Computed values

SnHgPb2TeSe3 (Pm, #6) (at 1.5 GPa) was studied in mBEEF, where its calculated band gap equals 0.00 eV.
MoTa2Si5C8 (R3m, #160) was studied in BEEF-vdW, where its calculated band gap equals 0.00 eV.
BiPd4InSb2 (Cm, #8) (Cm order) was studied in HSE06, where its calculated band gap equals 0.00 eV.
ZrNb2VN4 (P2/m) (spins ferromagnetic) was studied in HSE06, where its calculated band gap equals 0.00 eV.
Within QSGW, xenon (Im-3m, #229) (at 1.5 GPa) is found to have a calculated band gap of 9.86 eV. Measurements on Xe (solid) at ambient pressure find a band gap of 9.3 eV (at normal density).
Within r²SCAN+SOC, AlWO4 (Cmmm, #65) (+1.5% uniaxial strain along [010]) is found to have a calculated band gap of 0.00 eV.
Within HSE06, Ru2MoNb3 (P4/mmm, #123) (+2% biaxial strain in the (001) plane) is found to have a calculated band gap of 0.00 eV.
Within WC, K5CsSb2 (P3m1, #156) is found to have a calculated band gap of 0.29 eV.
2H-tungsten diselenide (+3.38% shear strain between [1-100] and [11-20]) was studied in r²SCAN+rVV10, where its calculated band gap equals 1.11 eV. As measured, unstrained WSe2 (layered bulk crystal, P63/mmc) has a band gap of 1.32 eV (scanning tunnelling spectroscopy).
I2Br (C2) (-0.5% uniaxial strain along [100]) was studied in PBEsol+D3(BJ), where its calculated band gap equals 1.11 eV.
Bi2MgO4 (C2/m, #12) was studied in LAK, where its calculated band gap equals 2.22 eV.
NaHf2N3 (P-3m1) was studied in PBEsol, where its calculated band gap equals 1.97 eV.
CaB2F8 (P-3m1, #164) (-0.8% biaxial strain in the (0001) plane) was studied in LDA (remark: doubtful: it relaxed to a cell whose proportions differ from the given one's by over 8%), where its calculated band gap equals 8.15 eV.
Within rMS-RPBEl, ZrNiGe4 (P4/mmm) (-2% biaxial strain in the (001) plane) is found to have a calculated band gap of 0.00 eV.
C4H5IN2O (P-1, #2) (-4.5% biaxial strain in the (010) plane) was studied in HSE06+D3, where its calculated band gap equals 4.63 eV.
Si7Ge2Sn5 (R3m) (-2.4% biaxial strain in the (10-10) plane, other dimensions held) was studied in PBEsol, where its calculated band gap equals 0.00 eV.